First-principles data

1. CsCO3 (R-3c), (11-20) surface, 11.9 Å film: r2SCAN+D3(BJ) γ<sub>surf</sub> 0.2 J/m^2
2. Sn<sub>2</sub>Au<sub>3</sub>Sb<sub>2</sub> (C2/m): SevenNet-0 (machine-learned potential) formation enthalpy -0.1 eV atom⁻¹
3. InSiTe<sub>3</sub> (P-31m), substitutional Pt impurity at the Si site, substitution level 1/6: rVV10 (remark: doubtful) substitution energy 0.4 eV
4. Sn<sub>4</sub>Ni<sub>3</sub>PdSr<sub>2</sub> (P-4m2), neutral Sn self-interstitial, 30-atom simulation cell, with respect to the elemental phases: PBEsol (remark: doubtful) energy of formation 1.6 eV
5. (100) Ga<sub>2</sub>Ta<sub>4</sub>C surface (Pbam), 10.8 Å slab: r2SCAN+SOC γ<sub>surf</sub> 2.7 J/m^2
6. BaIrGa2 (P63/mmc), (10-10) surface, 7.4 Å film: HSE06 calculated energy gap 0.0 eV
7. alpha-NaVO3 (C2/c): HSE06 calculated min. direct gap 5.059 eV; vs experiment: band gap 3.1 eV (powder, 295 K, diffuse reflectance)
8. RhPS (P213): HSE06 calculated energy gap 2.3 eV
9. InPd<sub>6</sub>Mn (P4/mmm), neutral vacant In site, 32-atom simulation cell, with respect to the elemental phases: r2SCAN+rVV10 energy of formation 3.5 eV
10. Pd<sub>2</sub>ZrMg (P4/mmm): PBEsol DOS within ~0.2 eV of E<sub>F</sub> 0.774 states/eV per atom, average electron speed at the Fermi level 4.382 10⁵ m/s, C<sub>11</sub> 82.73 GPa, C<sub>12</sub> 94.66 GPa, C<sub>13</sub> 107.0 GPa, C<sub>33</sub> 145.2 GPa
11. CdNi<sub>4</sub>Lu (F-43m): LDA DOS within ~0.4 eV of E<sub>F</sub> 0.870 states/eV per atom
12. Cu<sub>2</sub>RhBa (R3m): r2SCAN cell parameter a 4.320 Å, lattice parameter c 16.17 Å, D<sub>calc</sub> 7.004 g/cm³, mean NN distance 2.613 Å, minimum atomic pair distance r<sub>min</sub> 2.502 Å